{"formula": "ScGaO3", "sg": "R-3", "xc": "DFT (PBEsol)", "modulus of rigidity [GPa]": 82, "Young's modulus [GPa]": 217}
{"formula": "orthorhombic Cd₃Hg₂Se₃S₂", "sg": "C222, no. 21", "xc": "r²SCAN+rVV10", "volume [Å3/atom]": 27.2}
{"formula": "KLi2Zr3Rh2Pt2Bi3Te2", "sg": "P-4m2", "xc": "r²SCAN+rVV10", "formation energy from the elements [eV per atom]": -0.83}
{"formula": "monoclinic HfGe₁₁S₂₄", "sg": "P2, no. 3", "case": "(103) slab", "xc": "r²SCAN+rVV10", "remark": "may be polar", "surface formation energy [J/m²]": 0.63}
{"formula": "orthorhombic Ga₂Os", "sg": "Fddd, no. 70", "case": "(011) slab", "xc": "r²SCAN+rVV10", "surface formation energy [J/m²]": 2.16}
{"formula": "hexagonal W₃TiN₆", "sg": "P6₃/mcm, no. 193", "xc": "r2SCAN meta-GGA", "incompressibility [GPa]": 240}
{"formula": "cubic Zn₁₅Li₁₇N₁₆", "sg": "I4̄3m, no. 217", "xc": "r2SCAN meta-GGA", "modulus of rigidity [GPa]": 91, "Young's modulus [GPa]": 220}
{"formula": "KAg3Zn2Cl8", "sg": "Pmn21", "xc": "a hybrid's calculation of manganese's light (HSE06 ΔSCF on r²SCAN+U's structure, scaled to measurement)", "photon energy of Mn(II) emission [eV]": 2.31}
{"formula": "rhombohedral niobium indium carbide", "sg": "R3̄m, no. 166", "case": "(0001) slab", "xc": "r2SCAN meta-GGA", "remark": "on (0001), next to In", "H₂O dissociation barrier starting from the gas-phase molecule at the r2SCAN level [eV]": 0.56, "H₂O dissociation barrier relative to the adsorbed molecule at the r2SCAN level [eV]": 0.86, "transition-state (TS) energy for H₂O splitting at the r2SCAN level [eV]": 0.56, "H₂O dissociated-state energy with the fragments next to each other (r2SCAN meta-GGA) [eV]": -0.27}
{"formula": "orthorhombic magnesium tellurite molybdate", "sg": "P2₁2₁2, no. 18", "xc": "HSE06 hybrid DFT", "calculated lowest direct bandgap [eV]": 4.28}
{"formula": "orthorhombic SnAu₄Pd₅", "sg": "Cmmm, no. 65", "case": "(010) slab, slab: large", "xc": "r2SCAN meta-GGA", "r²SCAN ΔE_ads(O) [eV]": 2.77, "adsorption energy of OOH calculated with the r²SCAN functional [eV]": 4.35, "r2SCAN adsorption energy of O relative to that of OOH [eV]": -1.58}
{"formula": "orthorhombic VMg₂BiO₆", "sg": "Cmcm, no. 63", "case": "(110) slab", "xc": "r2SCAN meta-GGA", "surface formation energy [J/m²]": 0.92}